Calculated properties

| Crystal | Symmetry | Case | Method | Remark | Highest-frequency Γ mode without LO–TO splitting [cm⁻¹] | measured |
|---|---|---|---|---|---|---|
| ZnHgSeTe | R3m | - | DFT (PBE) | without LO-TO splitting | 163 | - |
| NaYbSe$_{2}$ | R$\bar{3}$m, no. 166 | - | DFT (PBE) | without LO-TO splitting | 182 | highest zone-centre phonon = 172.8 cm⁻¹ (single crystal, 3.3 K, Raman) |
| NaCuSe | P4/nmm | +1.2% uniaxial strain along [110] | RPBE | without LO-TO splitting | 185 | - |
| KNbSe$_{3}$ | R3m, no. 160 | - | DFT (PBE) | without LO-TO splitting | 253 | - |
| wurtzite cadmium(II) telluride | P6$_{3}$mc, no. 186 | external pressure of 1.5 GPa | DFT (r2SCAN) | without LO-TO splitting | 152 | CdTe (F-43m) at ambient pressure: highest zone-centre phonon = 141 cm⁻¹ (Raman scattering) |
| ordered Sr$_{0.5}$Ca$_{0.5}$S | R$\bar{3}$m, no. 166 | - | DFT (LDA) | without LO-TO splitting | 261 | - |
| graphite (carbon) | P6$_{3}$/mmc, no. 194 | (0001) plane strained biaxially by -1% | DFT (LDA) | without LO-TO splitting | 1672 | unstrained C (P63/mmc): highest zone-centre phonon = 1338 cm⁻¹ (polycrystal, UV Raman) |
| CdHgSSe | P3m1, no. 156 | - | DFT (PBEsol) | without LO-TO splitting | 257 | - |
| WS2 | P63/mmc | -1% biaxial strain in the (0001) plane | GFN1-xTB (tight binding) | without LO-TO splitting | 455 | unstrained WS2 (P63/mmc): highest zone-centre phonon = 438.3 cm⁻¹ (powder, 300 K, infrared reflectance) |
| ordered Sc$_{0.75}$In$_{0.25}$N | Pm$\bar{3}$m, no. 221 | - | DFT (PBE) | without LO-TO splitting | 518 | - |
| BaCaPd$_{4}$P$_{4}$ | I4/mmm, no. 139 | - | PET-OMAD-S (machine-learned potential) | without LO-TO splitting | 354 | - |
| B2 ruthenium monosilicide | - | -3% uniaxial deformation along [001] | PET-MAD-S 1.6 (machine-learned potential) | without LO-TO splitting | 262 | - |
| 3R delafossite YCuO$_{2}$ | - | +1% uniaxial deformation along [0001] | DFT (PBE) | without LO-TO splitting | 640 | - |
| ZrNbN$_{2}$ | P4/mmm, no. 123 | (001) plane strained biaxially by +2.4% | DFT (r2SCAN) | without LO-TO splitting | 515 | - |
| Ag$_{4}$PdNiSn$_{2}$ | Pm, no. 6 | - | SevenNet-0 (machine-learned potential) | without LO-TO splitting | 166 | - |
| Hg2SeTe | P3m1 | - | PET-MAD-S 1.6 (machine-learned potential) | without LO-TO splitting | 162 | - |
| MgGeN2 | R3m | at 10 GPa | DFT (PBE) | without LO-TO splitting | 841 | - |
| MgBi | P$\bar{6}$m2, no. 187 | (0001) plane strained biaxially by -2% | DFT (LDA) | without LO-TO splitting | 208 | - |
| CuAl | Pm-3m | - | optB88-vdW | without LO-TO splitting | 245 | - |
| Mn$_{2}$HfTiO$_{6}$ | R3, no. 146 | - | SevenNet-l3i5 (machine-learned potential) | without LO-TO splitting | 640 | - |
| β-gallium monosulfide | P6$_{3}$/mmc, no. 194 | (0001) plane strained biaxially by -0.75% | MACE-MPA-0+D3(BJ) (machine-learned potential) | without LO-TO splitting | 362 | unstrained GaS (layered hexagonal, P63/mmc): highest zone-centre phonon = 359 cm⁻¹ (Raman spectroscopy) |
| InSbSeTe$_{2}$ | - | nanosheet | DFT (PBE) | without LO-TO splitting | 176 | - |
| AlBCO | - | nanosheet | DFT (PBEsol) | without LO-TO splitting | 1019 | - |
| Pb$_{4}$SnSe$_{5}$ | I4/mmm, no. 139 | - | GFN1-xTB (tight binding) | without LO-TO splitting | 185 | Pb0.8Sn0.2Se (alloy, Fm-3m): highest zone-centre phonon = 49 cm⁻¹ (film, 300 K, infrared reflectance) |